| compound | space group | system | experiment | theory | K0 [GPa] |
|---|---|---|---|---|---|
| tetragonal CuNa2Cl3 | I4/mmm | - | - | DFT (PBEsol) | 33 |
| monoclinic TlTe2 | C2/m | - | - | PET-OMAD-S (machine-learned potential) | 17 |
| triclinic PdSe6Br2 | P-1 | - | - | r2SCAN+rVV10 | 21 |
| BaIn2O4 | I4/mmm | - | - | PBEsol+D3(BJ) | 119 |
| V2WCr2 | R-3m | - | - | DFT (PBEsol) | 252 |
| tetragonal Al5Cu2Ni2Ir | P4mm | - | - | PET-OMat-S (machine-learned potential) | 151 |
| tetragonal AgCo6Ni | P4/mmm | - | - | EAM (force field) | 161 |
| rhombohedral Sn4Ir2Mn | R-3m | constrained to the MnIr2Al4 lattice | - | DFT (PBEsol) | 405 |
| monoclinic TiWSr2O6 | C2/m | - | - | HSE06 hybrid DFT | 197 |
| rhombohedral ZnCd6 | R-3 | - | - | r2SCAN meta-GGA | 44 |
| tetragonal AlNb2 | I4/mmm | - | - | r2SCAN meta-GGA | 156 |
| Hf5SnSi2 | I4/mcm | - | - | PET-OMat-S (machine-learned potential) | 124 |
| Pt2PdNiSi4 | Pm | - | - | MACE-MPA-0 (machine-learned potential) | 171 |
| Cd2TiO4 | P4322 | - | - | MACE-MPA-0 (machine-learned potential) | 133 |
| orthorhombic WVB2 | Amm2 | - | - | PET-OMat-S (machine-learned potential) | 295 |
| orthorhombic TaB | Pnma | - | TaB (Cmcm): bulk modulus 302 GPa (compression measurement) | DFT (PBEsol) | 303 |
| cubic RhVTe | F-43m | - | - | SevenNet-l3i5 (machine-learned potential) | 89 |
| cubic MoAlNb2 | Fm-3m | - | - | SevenNet-l3i5 (machine-learned potential) | 190 |
| tetragonal Zn2Rh4HfMg | I4mm | - | - | MACE-MPA-0 (machine-learned potential) | 166 |
| tetragonal Ru3WAl2Ti2 | P4mm | - | - | HSE06 hybrid DFT | 224 |
| trigonal GaIn6Sr2 | P-3m1 | - | - | HSE06 hybrid DFT | 39 |
| tetragonal Al2NaLiSe4 | I-42m | - | - | r2SCAN meta-GGA | 41 |
| RbAgC2 | P4/mmm | - | - | HSE06 hybrid DFT | 27 |
| Cs2Sn2O5 | C2/m | - | - | MACE-MPA-0 (machine-learned potential) | 46 |
| Hg2SnGeSb3P | P1 | - | - | PET-MAD-S 1.6 (machine-learned potential) | 47 |
| orthorhombic Cu3Pt2Co | Pmmm | - | - | DFT (PBEsol) | 213 |
| MgCd3SeTe3 | P3m1 | - | - | DFT (PBEsol) | 42 |
| triclinic NiCu2Co2 | P-1 | P-1 ordering, 61% unlike pairs | - | DFT (PBEsol) | 205 |
| PtLi | Pmmn | on the lattice of PtPd | - | DFT (PBEsol) | 61 |
| orthorhombic Mo3Ru2Nb3 | Immm | - | - | DFT (PBEsol) | 248 |
| NbPtAl | P-62m | - | - | PET-OMAD-S (machine-learned potential) | 187 |
| rhombohedral Ac2SeH4 | R-3m | constrained to the Ac2SH4 lattice | - | DFT (PBEsol) | 80 |